triclinic ordered AsSbS1.5Te1.5 (space group P-1) | r²SCAN+D3(BJ) | calculated energy gap: 0.49 eV
L12 SnPd3, (111)-oriented surface, 7.0 Å slab | HSE06 hybrid DFT | calculated energy gap: 0.00 eV
trigonal MoVAs2 (space group P-3m1), (10-10)-oriented surface, 5.7 Å slab | DFT (PBE) | calculated energy gap: 0.00 eV
iron disulphide, (001) thin film, thickness ≈ 8 Å | HSEsol | calculated energy gap: 2.24 eV
trigonal cuprous iodide (space group P3m1), free-standing 2D crystal, 3 layers thick | HSE06 hybrid DFT | calculated energy gap: 3.00 eV; vs experimental value: bulk CuI (F-43m): band gap 2.95 eV (298 K)
monoclinic ordered Sn0.5Ge0.5S (space group Cm), (010)-oriented surface, 4.0 Å slab | vdW-DF2 | calculated energy gap: 1.21 eV
monoclinic Cd6Te3SSe2 (space group Cm) | PBE+D3(BJ) | calculated energy gap: 0.48 eV
trigonal lutetium(III) oxide (space group P-3m1), (0001)-oriented surface, 5.6 Å slab | r2SCAN meta-GGA | calculated energy gap: 4.43 eV; vs experimental value: bulk Lu2O3 (Ia-3): band gap 5.5 eV (optical edge)
monoclinic LiAsSe2 (space group C2/m), (110)-oriented surface, 5.4 Å slab | HSE06+D3(BJ) | calculated energy gap: 0.66 eV; vs experimental value: bulk LiAsSe2 (Cc): optical gap 1.06 eV (at an unstated temperature)
cubic PbZn (space group Pm-3m), (110)-oriented surface, 15.5 Å slab | DFT (PBE) | calculated energy gap: 0.00 eV
Ge2P2Te (space group P-3m1), sheet, 3 layers | PBE+D3(BJ) | calculated energy gap: 0.00 eV
orthorhombic RuWO4 (space group Cmmm), (100)-oriented surface, 10.2 Å slab | r2SCAN meta-GGA | calculated energy gap: 0.00 eV
Ge3Si3N8 (space group R-3m) | HSE06@PBE | calculated energy gap: 2.81 eV
monoclinic MoNbS4 (space group Cm) | r²SCAN+rVV10 | calculated energy gap: 0.00 eV
SiSn (space group Pmma), (100) surface, 12.4 Å film, hydrogen-capped | HSE06 hybrid DFT | calculated energy gap: 1.39 eV
orthorhombic molybdenum nickel boride (space group Immm) | DFT (PBE) | calculated energy gap: 0.00 eV; vs experimental value: band gap 0 eV (metallic, no gap)
monoclinic SnTiS4 (space group C2/m), free-standing 2D crystal, 2 layers thick | optB88-vdW | calculated energy gap: 0.00 eV
zinc-blende gallium(III) phosphide | PBE0@PBE | calculated energy gap: 2.98 eV; vs experimental value: band gap 2.27 eV (zincblende, 300 K, indirect)
Nb4CN (space group P21/m) | r2SCAN meta-GGA | calculated energy gap: 0.00 eV
monoclinic Ga5InN6 (space group Cm) | HSE06@PBE | calculated energy gap: 2.21 eV
orthorhombic indium monosulfide | PBE0 | calculated energy gap: 2.19 eV; vs experimental value: band gap 1.9 eV (orthorhombic)
tetragonal ordered K0.5Li0.5BiAlTaO6 (space group I4mm) | DFT (PBE) | calculated energy gap: 2.00 eV
corundum-type In2O3 (space group R-3c), (0001) surface, 9.7 Å film | PBEsol+D3(BJ) | calculated energy gap: 1.43 eV; vs experimental value: bulk In2O3 (corundum type, R-3c): band gap 3.0 eV (approximate)
wurtzite-derived β-copper gallium oxide, (100)-oriented surface, 8.0 Å slab | BLYP | calculated energy gap: 0.45 eV; vs experimental value: CuGaO2 (Pna21): optical gap 1.47 eV (at an unstated temperature, by diffuse reflectance, on a powder)